Task: estimate the rVV10 result for C7H5Br2NO2 (P-1).
Answer: volume 12.0 Å³/atom
In experiments on it, the volume is 12.35 Å³/atom (293 K, diffraction).

Task: estimate the GGA-PBEsol result for Mn2CoIn (F-43m) (+1.2% biaxial strain in the (001) plane) (remark: doubtful).
Answer: magnetic moment 0.47 μB/atom
In the lab, unstrained Mn2CoIn (F-43m) shows a saturation moment per atom of 0.475 μB (polycrystal, 5 K, SQUID).

Q: What does PET-OMat-S (machine-learned potential) give for Co4Mn2SiGe (P4/mmm)?
A: The volume is 11.5 Å³/atom.

Q: What does vdW-DF-C09 give for PbCd4Te5 (R3m) (remark: doubtful)?
A: The hole mass (harmonic mean over directions) is 0.337 m_e.

Q: What does rVV10 give for GeH3BCl5PSi (P21/m) (at 1 GPa)?
A: The electron effective mass is 1.81 m_e.

Q: What does r²SCAN give for In6GaP7 (R3)?
A: The bulk modulus is 71 GPa.

Q: What does PET-OMat-S (machine-learned potential) give for Na2CuBi3ZrS8 (C2/m)?
A: The formation energy is -0.73 eV/atom.

Task: estimate the r²SCAN result for MnFe2 (C2/m) (ε_[010] = +3%, uniaxial).
Answer: density of states within about 0.4 eV of the Fermi level 0.912 states/eV per atom and largest spin moment on one atom 2.329 μB